LuBiO4 in I41/a by r2SCAN → mean atomic volume 12.7 Å^3/atom
Hf5MnFe4 in No. 123 by PBEsol → mean atomic volume 14.9 Å^3/atom
L10 FeNi in No. 123 by PBEsol → mean atomic volume 10.8 Å^3/atom; vs experiment: volume = 11.49 Å³/atom (diffraction)
Na2CaMgBr6 in No. 146 by PET-MAD-S 1.6 (machine-learned potential) → mean atomic volume 29.0 Å^3/atom
ZrSn2S6 in No. 162 by LDA → mean atomic volume 21.8 Å^3/atom
HfZrNb4Al8 in No. 123 by PBEsol → mean atomic volume 17.2 Å^3/atom
InSn2Te4 in No. 122 by r2SCAN → mean atomic volume 34.9 Å^3/atom
LuAlH5F in I4mm by r2SCAN → mean atomic volume 13.5 Å^3/atom